Computed values

HSEsol predicts that CuAgGa4As2Te4 (C222) (at 4 GPa) has a calculated Eg of 0.9 eV.
MACE-MPA-0 (machine-learned potential) predicts that intermetallic ScCo2Sn (Pm-3m) has an average volume per atom of 15 Å3/atom. Experiment gives ScCo2Sn (Fm-3m) a volume of 14.81 Å³/atom (diffraction).